First-principles data

When BaCd2P2 in #164 is calculated with DFT-PBE, the bulk modulus is 51 GPa.
We ran DFT-PBEsol on CdZnS2 in #156 (+3% biaxial strain in the (0001) plane) and found that its conduction-band effective mass is 0.12 m₀.
When Sn2S3Se in #11 is calculated with PBE+D3(BJ), the mass density is 4.923 g/cm^3, the avg. NN distance r_NN is 2.604 Å, the length of lattice vector a is 6.414 Å, the b-axis lattice constant is 3.708 Å, the c is 11.70 Å and the β angle of the conventional unit cell is 90.05 °.
When YSc2AlN4 in #139 is calculated with r²SCAN0, the theoretical band gap is 2.4 eV.
When Sc2GaAlO6 in #8 is calculated with SevenNet-l3i5 (machine-learned potential) (remark: without LO-TO splitting), the ω_max(Γ) is 762 1/cm.
When rhodochrosite (manganese(II) carbonate) (spins alternating (0001) planes) is calculated with DFT-PBE, the largest atomic spin magnetic moment is 4.393 μB and the energy referenced to the solution from a ferromagnetic initial guess is -36.26 meV per Mn atom. In the lab, MnCO3 (calcite, R-3c) shows an ordered moment of 5 μB (for Mn).
We ran DFT (LDA) on β-InSe in P63/mmc (-4.5% biaxial strain in the (0001) plane) and found that its cell volume per atom is 26 Å³/atom.
When hcp nickel (spins alternating (0001) planes) is calculated with vdW-DF-cx (remark: doubtful), the electronic density of states near the Fermi level (within about 0.4 eV) is 2.299 states/eV per atom.
We ran HSE06@PBE on Ge2SSe in #31 (+2.4% biaxial strain in the (010) plane) and found that its theoretical E_g^dir is 1.744 eV. Measurements on unstrained Ge2SSe (alloy, Pnma) find a smallest direct gap of 1.38 eV (polarised absorption and photoreflectance).
When Ti3NiSi8 in #65 is calculated with PET-OMat-S (machine-learned potential) (remark: without LO-TO splitting), the ω_max(Γ) is 399 1/cm.
When ZrWMnOs in #119 is calculated with PET-OMat-S (machine-learned potential), the G_H is 65.64 GPa, the VRH-averaged elastic modulus E is 178.5 GPa, the maximum phonon frequency at Γ (simulation cell) is 239.2 1/cm, the Poisson's ratio (Hill) is 0.360, the v_L (polycrystal) is 4.662 km s⁻¹ and the polycrystalline shear wave velocity is 2.180 km s⁻¹.
We ran r²SCAN+rVV10 on W2NbMoGe2Si6 in #6 (+1% biaxial strain in the (001) plane) and found that its electronic density of states near the Fermi level (within about 0.4 eV) is 0.218 states/eV per atom.
We ran PET-MAD-S 1.6 (machine-learned potential) on Ge2Pb5C in #6 (remark: doubtful: it relaxed to a cell whose proportions differ from the given one's by over 8%) and found that its cell volume per atom is 29 Å³/atom.
We ran DFT-PBE on Au5FBr4 in I4/mmm and found that its cell volume per atom is 25 Å³/atom.
When TiCoPtRu in #47 is calculated with MACE-MPA-0 (machine-learned potential), the G_H is 105.5 GPa, the VRH-averaged elastic modulus E is 273.1 GPa, the Poisson's ratio (Hill) is 0.294, the v_L (polycrystal) is 5.474 km s⁻¹, the polycrystalline shear wave velocity is 2.956 km s⁻¹ and the Debye temperature derived from elastic moduli is 409.0 K.
When SnGe2Si2 in Cm (-3% biaxial strain in the (100) plane) is calculated with GFN1-xTB (tight binding), the total energy per atom referenced to zero strain is 17.51 meV per atom and the average in-plane stress (tensile positive) is -3.316 GPa.